Simulation summary

We ran PET-OMat-S (machine-learned potential) on tetragonal ordered Ta0.5Nb0.5P4 in P4/mmm, no. 123 (remark: without LO-TO splitting) and found that its highest zone-center phonon frequency is 415 cm⁻¹.
We ran PBE on cubic Li2CdGe in Fm-3m, no. 225 (remark: without LO-TO splitting) and found that its highest zone-center phonon frequency is 365 cm⁻¹.
When SiGe in Pmna (+4.5% shear strain between [100] and [010]) is calculated with PBE (remark: without LO-TO splitting), the highest zone-center phonon frequency is 477 cm⁻¹. In experiments on Si0.5Ge0.5 (diamond-type random alloy, Fd-3m), the highest zone-centre phonon is 490 cm⁻¹ (film, 300 K, Raman scattering).
We ran SevenNet-l3i5 (machine-learned potential) on cubic Sn2CoTaO6 in Fm-3m, no. 225 (remark: without LO-TO splitting) and found that its highest zone-center phonon frequency is 732 cm⁻¹.
When CuPt-ordered Ga0.5Al0.5As (+3% [1-100] uniaxial strain, lateral dimensions fixed) is calculated with PET-OMat-S (machine-learned potential) (remark: without LO-TO splitting), the highest zone-center phonon frequency is 341 cm⁻¹.
When orthorhombic In2GaPAs2 in Imm2, no. 44 (under biaxial strain of +1% in the (100) plane) is calculated with MACE-MPA-0 (machine-learned potential) (remark: without LO-TO splitting), the highest zone-center phonon frequency is 303 cm⁻¹.
When cubic Mg2PdAl in F-43m, no. 216 is calculated with PBEsol (remark: without LO-TO splitting), the highest zone-center phonon frequency is 317 cm⁻¹.
We ran rigid-ion Morse (force field) on rutile GeO2 in P42/mnm (+1.5% uniaxial strain along [110], other dimensions held) (remark: without LO-TO splitting) and found that its highest zone-center phonon frequency is 955 cm⁻¹. Measurements on unstrained GeO2 (rutile, P42/mnm) find a highest zone-centre phonon of 870 cm⁻¹ (single crystal, nonpolarized backscattering Raman).
We ran LDA on 1T-hafnium diselenide (remark: without LO-TO splitting) and found that its highest zone-center phonon frequency is 219 cm⁻¹.
We ran PBE on a 2D form of ordered W0.5Mo0.5S2 (constrained to the WMoSe4 lattice) (remark: without LO-TO splitting) and found that its highest zone-center phonon frequency is 421 cm⁻¹.
When NiPd in P4/nmm is calculated with PBEsol (remark: without LO-TO splitting), the highest zone-center phonon frequency is 263 cm⁻¹.
We ran PBEsol on a 2D form of cadmium chloride (remark: without LO-TO splitting) and found that its highest zone-center phonon frequency is 234 cm⁻¹.
When tetragonal Ba2CaTi3O9 in P4/mmm, no. 123 is calculated with rigid-ion Morse (force field) (remark: without LO-TO splitting), the highest zone-center phonon frequency is 770 cm⁻¹.
When a 2D form of gallium telluride (both in-plane lattice constants changed by +6%) is calculated with r2SCAN (remark: without LO-TO splitting), the highest zone-center phonon frequency is 270 cm⁻¹.
We ran SevenNet-0 (machine-learned potential) on tetragonal Sr2ZrSnO6 in I4/m, no. 87 (remark: without LO-TO splitting) and found that its highest zone-center phonon frequency is 746 cm⁻¹.
We ran PET-OMat-S (machine-learned potential) on InScN2 in Cm (on the lattice of InGaN2) (remark: without LO-TO splitting) and found that its highest zone-center phonon frequency is 689 cm⁻¹.